sphalerite (SZn), (001) plane strained biaxially by +2.4% | GGA-PBEsol (remark: without LO-TO splitting) | maximum zone-center phonon frequency (no LO-TO splitting) 274 1/cm [lab value: unstrained SZn (F-43m): highest zone-centre phonon 277 cm⁻¹ (Raman scattering at room temperature)]